Computed values

When a neutral selenium self-interstitial (Se<sub>i</sub>) in Se (P3<sub>1</sub>21) (27-atom cell) is calculated with PBE+D3(BJ), the theoretical max. energy gap near E<sub>F</sub> is 0.394 eV and the theoretical electronic gap between occupied and empty levels is 0.394 eV. As measured, undoped Se (hexagonal selenium, P3121) has a band gap of 1.8 eV (quoted experimental value).
When a gallium substitutional on zinc (GaZn) (site 4 of 5) in ordered ZnS<sub>0.6</sub>Se<sub>0.4</sub> (R3m) (6.67% Ga) is calculated with HSE06+D3(BJ) (remark: doubtful: the k-mesh, or the interpolation on it, may be too coarse), the theoretical max. energy gap near E<sub>F</sub> is 1.924 eV, the M<sub>tot</sub> per cell is 0.500 μ_B and the largest local magnetic moment (spin contribution) is 0.159 μ_B.
We ran HSE06@PBE on Ge<sub>3</sub>N<sub>4</sub> (I-43d) and found that its theoretical max. energy gap near E<sub>F</sub> is 2.974 eV and its theoretical electronic gap between occupied and empty levels is 2.974 eV.
We ran PBE on arsenic at a substitutional site (AsC) in C (R-3m) (under +0.5% of biaxial strain in the (111) plane, 1 in 32) and found that its theoretical max. energy gap near E<sub>F</sub> is 3.604 eV and its theoretical electronic gap between occupied and empty levels is 0.000 eV. Measurements on C (diamond, Fd-3m) find a band gap of 5.47 eV (undoped).
When a gallium substitutional on silicon (GaSi) in sinoite (Si<sub>2</sub>N<sub>2</sub>O) (8.33% Ga) is calculated with LDA, the theoretical max. energy gap near E<sub>F</sub> is 5.462 eV and the theoretical electronic gap between occupied and empty levels is 0.000 eV.
When a neutral calcium vacancy defect (VCa) in scheelite-type ZnCaF<sub>4</sub> (24-atom cell) is calculated with LDA, the theoretical max. energy gap near E<sub>F</sub> is 4.957 eV and the theoretical electronic gap between occupied and empty levels is 0.034 eV.
When Al2AsSb (R3m) is calculated with WC, the theoretical max. energy gap near E<sub>F</sub> is 0.269 eV and the theoretical electronic gap between occupied and empty levels is 0.269 eV.
We ran PBEsol+D3(BJ) on a gallium substitutional on cadmium (GaCd) (site 2 of 4) in ordered CdSe<sub>0.25</sub>Te<sub>0.75</sub> (Pm) (1 in 16) (remark: doubtful) and found that its theoretical max. energy gap near E<sub>F</sub> is 0.369 eV.
When β-AlCuO<sub>2</sub> is calculated with PBEsol, the theoretical max. energy gap near E<sub>F</sub> is 0.593 eV and the theoretical electronic gap between occupied and empty levels is 0.593 eV.
We ran mBJ on a tin substitutional on aluminum (SnAl) in ordered In<sub>0.5</sub>Al<sub>0.5</sub>N (P3m1) (under +1.6% of biaxial strain in the (0001) plane (on the ordered crystal's own axes), 1 in 9) and found that its theoretical max. energy gap near E<sub>F</sub> is 1.559 eV and its theoretical electronic gap between occupied and empty levels is 0.000 eV. Experimentally, In0.5Al0.5N (alloy, wurtzite, P63mc) has an optical gap of 2.56 eV (film, sputtered on sapphire, degenerate n-type 10^20-10^21 cm-3, Burstein-Moss shifted).
We ran HSE06 on a neutral S-on-Sn antisite (next to 3 Se) in Sn2Ge2SSe3 (R3m) (32-atom cell) and found that its theoretical max. energy gap near E<sub>F</sub> is 0.643 eV and its theoretical electronic gap between occupied and empty levels is 0.643 eV.
When ordered In<sub>0.5</sub>Al<sub>0.5</sub>Se (Cm) is calculated with optB88-vdW, the theoretical max. energy gap near E<sub>F</sub> is 1.192 eV and the theoretical electronic gap between occupied and empty levels is 1.192 eV.
When a neutral hydrogen interstitial defect (H<sub>i</sub>) in ordered WSe<sub>0.25</sub>Te<sub>1.75</sub> (Pm) (24-atom cell) is calculated with rev-vdW-DF2, the theoretical max. energy gap near E<sub>F</sub> is 0.624 eV and the theoretical electronic gap between occupied and empty levels is 0.000 eV.
When Zn<sub>4</sub>CdMgO<sub>6</sub> (P1) is calculated with RPBE, the theoretical max. energy gap near E<sub>F</sub> is 0.903 eV and the theoretical electronic gap between occupied and empty levels is 0.903 eV.
When GaAlAs2 (P3m1) is calculated with HSE06, the theoretical max. energy gap near E<sub>F</sub> is 1.761 eV and the theoretical electronic gap between occupied and empty levels is 1.761 eV.
When a neutral sulfur vacancy defect (VS) in cubic ZnS (32-atom cell) is calculated with HSE06@PBE, the theoretical max. energy gap near E<sub>F</sub> is 2.897 eV and the theoretical electronic gap between occupied and empty levels is 2.897 eV. As measured, undoped ZnS (β, F-43m) has a band gap of 3.6 eV (0 K).